Q: What does OFR2 give for Hg substituting for Ga (site 1 of 3) in InGa3Te3Se (P3m1) (1 in 12) (remark: doubtful: the moment doesn't fit the electron count, so bands are partly filled on this k-mesh)?
A: The net magnetic moment of the simulation cell (spin only) is 0.557 μ_B and the largest single-site spin moment (m_max) is 0.026 μ_B.

Task: estimate the DFT (r2SCAN) result for NiAuSn4 (P4/mmm).
Answer: C33 128.8 GPa, C44 3.80 GPa and Hill-averaged Poisson ratio 0.426

Q: What does DFT (PBEsol) give for BaMg2LaCo (P4/mmm)?
A: The average DOS within approximately ±0.4 eV of the Fermi level is 0.773 states/eV per atom.

Q: What does DFT (r2SCAN) give for P_N (next to 4 Al) in WMoAl2N4 (P3m1, No. 156) (1 out of 16)?
A: The lattice constant a is 3.070 Å, the c-axis lattice parameter is 11.38 Å, the doped-site bond distance d_avg, averaged over the 4 nearest neighbours is 2.174 Å and the ΔV/V (per-atom volumes) is 4.362 %.

Q: What does PET-OMAD-S (machine-learned potential) give for Nb3W2Mo3 (P-1, No. 2)?
A: The E_form is -0.10 eV per atom.

Task: estimate the TASK result for Pd2Zn3Al2 (C2/m, No. 12).
Answer: average DOS within approximately ±0.2 eV of the Fermi level 0.166 states/eV per atom

Task: estimate the MS2 result for Al4SnGeTe2 (I-4, No. 82).
Answer: theoretical band-gap energy 1.29 eV

Task: estimate the r²SCAN+SOC result for the (100) surface of InGaNSb (Pmn21, No. 31) (9.6 Å thick).
Answer: electron affinity χ 4.28 eV

Q: What does DFT (r2SCAN) give for Ga_B in a sheet of AgBSe2 (1 out of 8)?
A: The ΔE_sub is -0.93 eV.

Task: estimate the r²SCAN+D3(BJ)-ATM+SOC result for Sb substituting for Mo in TiMoAlN (P63mc) (1 in 8).
Answer: average DOS within approximately ±0.4 eV of the Fermi level 0.591 states/eV per atom

Q: What does PBEsol+DMFT give for Ti2VGe6 (C222)?
A: The largest paramagnetic-state d-shell local moment at long times is 0.165 μ_B, the maximum instantaneous local moment of a d shell is 1.919 μ_B and the quasiparticle mass enhancement is 1.170.

Q: What does DFT (LDA) give for neutral V_Ni in ZrNi4Cu (F-43m, No. 216) (24-site supercell)?
A: The average DOS within approximately ±0.4 eV of the Fermi level is 0.809 states/eV per atom.

Task: estimate the DFT (PBEsol) result for a (11-20) slab of BaCdOS (film thickness ~8 Å, plane indexed on the ordered lattice, Ca replacing the outermost Ba atoms).
Answer: electron affinity χ 3.27 eV

Q: What does HSE06+D3(BJ) give for Ge_S in CdI2-type HfS2 (12.5% Ge doping)?
A: The theoretical largest energy gap near the Fermi level is 0.316 eV and the theoretical gap between the highest occupied and lowest unoccupied levels is 0.000 eV.
When HfS2 (P-3m1) is measured, the band gap is 2.06 eV (an indirect gap, at 20 K, by optical transmittance and thermoreflectance, on a single crystal).

Task: estimate the hybrid DFT (HSE06) result for the (11-20) surface of Zr2NiP2 (P63/mmc, No. 194) (5.6 Å thick).
Answer: work function φ 3.96 eV

Task: estimate the vdW-DF3-opt1 result for the (110) surface of Ti8Nb (I4/mmm, No. 139) (6.1 Å thick) (remark: doubtful: it includes the strain energy of another functional's geometry).
Answer: E_surf 1.84 J m⁻²